crystal, symmetry, case, experiment, method, K0 [GPa]
KLi4Eu2Sb4, Immm, -, -, r2SCAN, 30
C14 WBe2, P63/mmc, -, -, r2SCAN, 228
BaMnSbF, P4/nmm, -, -, r2SCAN, 46
W2Ir2PtB5, Imm2, -, -, r2SCAN, 307
BaBe4O5, Fmm2, -, -, r2SCAN, 130
MgIr3Pt2Zn4, P4/mmm, -, -, r2SCAN, 191
Ti3VC3N, Pm-3m, -, -, r2SCAN, 287
PbGeMo2S6, Pc, -, -, r²SCAN+rVV10, 41
Ta3ReRu2, P-3m1, -, -, PBE, 261
BaWO4, Cmcm, -, BaWO4 (I41/a): bulk modulus = 57 GPa, r2SCAN, 40
LaCo2Ge2, I4/mmm, -, -, PBE, 106
YAlC, P4/nmm, -, -, r2SCAN, 106
Mg2Pb, Fm-3m, -, bulk modulus = 38.6 GPa, r2SCAN, 42
HfIr3B2, P6/mmm, -, -, r2SCAN, 298
LaRe2Ru2Si2, Cmmm, no spin, -, r2SCAN, 184
YCuBeSi2, I-4m2, -, -, PBE, 112
Be5SiB3, Imm2, -, -, PBE, 157
PdCu2Au2, I4/mmm, -, -, r2SCAN, 161
alpha-quartz germanium(IV) oxide, -, -, "bulk modulus = 42 GPa (single crystal, from measured single-crystal elastic constants)", PBE, 38
ScPa3S4, Pm-3m, -, -, r2SCAN, 128
Hf4ZrO10, R-3m, -, -, r2SCAN, 268
CsMgPdF5, Cmcm, -, -, r²SCAN+rVV10, 78
NiGaO(PO4), C2/m, -, -, r2SCAN, 97
Ir5Cu3, P-6m2, -, -, r2SCAN, 273